- NaMgSbI6 [P312, trigonal]: hybrid DFT (HSE06) calculated band gap 2.9 eV
- SrCd3Al2 [P6/mmm, hexagonal]: DFT (PBEsol) calculated band gap 0.0 eV
- LaNi4Ag [F-43m, cubic], on the lattice of LaPt4Ag: hybrid DFT (HSE06) calculated band gap 0.0 eV
- Ba4Se3 [R-3m]: optB86b-vdW calculated band gap 0.0 eV
- CH3Cl [Cmc2_1, orthorhombic], at 6 GPa: r2SCAN+rVV10 calculated band gap 5.8 eV
- laitakarite (Bi4Se3), +2.4% uniaxial strain along [11-20]: r2SCAN+D3(BJ)-ATM calculated band gap 0.0 eV
- C14H14N4O6 [P-1, triclinic], -2.4% uniaxial strain along [010]: rVV10 calculated band gap 1.9 eV
- Mg2In4AlZnSn4 [I222, orthorhombic]: DFT (LDA) calculated band gap 0.0 eV
- Sb2Se2Te [R-3m, rhombohedral], -2% uniaxial strain along [0001]: vdW-DF-cx calculated band gap 0.4 eV
- V2Pb [I4/mmm, tetragonal], on the lattice of V2Sn: hybrid DFT (HSE06) calculated band gap 0.0 eV
- Ag2ZnCl4 [Ama2, orthorhombic]: DFT (PBEsol) calculated band gap 1.8 eV
- Cu5AgP [P4/mmm, tetragonal], +6.75% shear strain between [110] and [001]: DFT (PBEsol) calculated band gap 0.0 eV
- CaAu5Si2 [Immm, orthorhombic], -1% uniaxial strain along [010]: HSE12s+SOC calculated band gap 0.0 eV
- Ag2As2SeS [Pc, monoclinic]: HSE06+D3(BJ) calculated band gap 0.0 eV
- Os4FeGa5 [P4/mmm], -0.8% biaxial strain in the (110) plane: DFT (PBEsol) calculated band gap 0.0 eV
- magnesium metagermanate [P2_1/m, monoclinic], -1.5% uniaxial strain along [010]: HSE06+D3 calculated band gap 5.3 eV [measured: unstrained MgGeO3 (Pbca): optical gap 5.68 eV (polycrystal, 295 K, diffuse reflectance)]